PET-OMat-S (machine-learned potential) run on CdSnZn2Te4 (I-4, #82) (remark: doubtful: the cell is unstable against strain in DFT) finished: shear modulus (VRH average) = 7.39 GPa, Young's modulus (Voigt–Reuss–Hill average) = 20.67 GPa, single-crystal elastic constant C11 = 47.19 GPa, single-crystal elastic constant C12 = 29.51 GPa, single-crystal elastic constant C13 = 28.58 GPa, single-crystal elastic constant C33 = 40.70 GPa
PET-OMAD-S (machine-learned potential) run on KNaLi2Be4Sb4 (C2/m, #12) finished: shear modulus (VRH average) = 22.54 GPa, Young's modulus (Voigt–Reuss–Hill average) = 56.22 GPa, maximum phonon frequency at Γ (simulation cell) = 508.4 1/cm, Hill-averaged Poisson ratio = 0.247, speed of sound (longitudinal, polycrystalline) = 4.063 km s⁻¹, S-wave velocity of the polycrystalline material = 2.355 km s⁻¹
GGA-PBEsol run on ZnCd2SeTe2 (P3m1) finished: shear modulus (VRH average) = 15.16 GPa, Young's modulus (Voigt–Reuss–Hill average) = 40.92 GPa, single-crystal elastic constant C11 = 65.29 GPa, single-crystal elastic constant C12 = 33.83 GPa, single-crystal elastic constant C13 = 32.44 GPa, single-crystal elastic constant C33 = 81.46 GPa
PET-OMat-S (machine-learned potential) run on HfAu2Al (P6_3/mmc, #194) finished: shear modulus (VRH average) = 48.88 GPa, Young's modulus (Voigt–Reuss–Hill average) = 131.1 GPa, single-crystal elastic constant C11 = 197.8 GPa, single-crystal elastic constant C12 = 117.5 GPa, single-crystal elastic constant C13 = 94.61 GPa, single-crystal elastic constant C33 = 229.7 GPa
PET-MAD-S 1.6 (machine-learned potential) run on Na2YBiTeSe3 (Pm, #6) finished: shear modulus (VRH average) = 22.02 GPa, Young's modulus (Voigt–Reuss–Hill average) = 54.31 GPa, maximum phonon frequency at Γ (simulation cell) = 191.2 1/cm, excess enthalpy over a mechanical mixture of P2/m Na2YBiSe4 and P2/m Na2YBiTe4 = 8.069 meV/atom, Hill-averaged Poisson ratio = 0.233, speed of sound (longitudinal, polycrystalline) = 3.467 km s⁻¹
PET-OMAD-S (machine-learned potential) run on MgHg2Se3 (Cmc21) finished: shear modulus (VRH average) = 12.14 GPa, Young's modulus (Voigt–Reuss–Hill average) = 33.60 GPa, maximum phonon frequency at Γ (simulation cell) = 271.6 1/cm, Hill-averaged Poisson ratio = 0.384, speed of sound (longitudinal, polycrystalline) = 3.128 km s⁻¹, S-wave velocity of the polycrystalline material = 1.358 km s⁻¹
GGA-PBEsol run on Pt4P3N5 (R3, #146) finished: shear modulus (VRH average) = 129.4 GPa, Young's modulus (Voigt–Reuss–Hill average) = 326.4 GPa, maximum phonon frequency at Γ (simulation cell) = 849.3 1/cm, excess enthalpy over a mechanical mixture of Pa-3 PtN2 and Pa-3 PtP2 = 26.43 meV/atom, Hill-averaged Poisson ratio = 0.261, speed of sound (longitudinal, polycrystalline) = 5.944 km s⁻¹
GGA-PBEsol run on HfAuAl (F-43m) finished: shear modulus (VRH average) = 63.05 GPa, Young's modulus (Voigt–Reuss–Hill average) = 163.6 GPa, single-crystal elastic constant C11 = 200.6 GPa, single-crystal elastic constant C12 = 101.3 GPa, single-crystal elastic constant C44 = 74.01 GPa
rVV10 run on Sb4Te4SeS (P2/m) finished: shear modulus (VRH average) = 20.51 GPa, Young's modulus (Voigt–Reuss–Hill average) = 51.58 GPa, Hill-averaged Poisson ratio = 0.257
r²SCAN run on B2 caesium iodide finished: shear modulus (VRH average) = 7.47 GPa, Young's modulus (Voigt–Reuss–Hill average) = 18.62 GPa, single-crystal elastic constant C11 = 24.19 GPa, single-crystal elastic constant C12 = 6.21 GPa, single-crystal elastic constant C44 = 6.60 GPa [observed: shear modulus = 7.3 GPa (CsCl type), Young's modulus = 18 GPa, C11 = 27.37 GPa (single crystal, 4.2 K), C12 = 6.61 GPa (CsCl type, single crystal, 298 K), C44 = 6.29 GPa (CsCl type, single crystal, 298 K, adiabatic)]
SevenNet-l3i5 (machine-learned potential) run on Sr2RhGaN (P4/mmm, #123) finished: shear modulus (VRH average) = 30.89 GPa, Young's modulus (Voigt–Reuss–Hill average) = 80.26 GPa, single-crystal elastic constant C11 = 98.89 GPa, single-crystal elastic constant C12 = 20.05 GPa, single-crystal elastic constant C13 = 43.52 GPa, single-crystal elastic constant C33 = 261.8 GPa
PET-OMat-S (machine-learned potential) run on B4P2AsSb (P3m1) finished: shear modulus (VRH average) = 113.8 GPa, Young's modulus (Voigt–Reuss–Hill average) = 264.3 GPa, single-crystal elastic constant C11 = 286.4 GPa, single-crystal elastic constant C12 = 61.03 GPa, single-crystal elastic constant C13 = 32.06 GPa, single-crystal elastic constant C33 = 349.7 GPa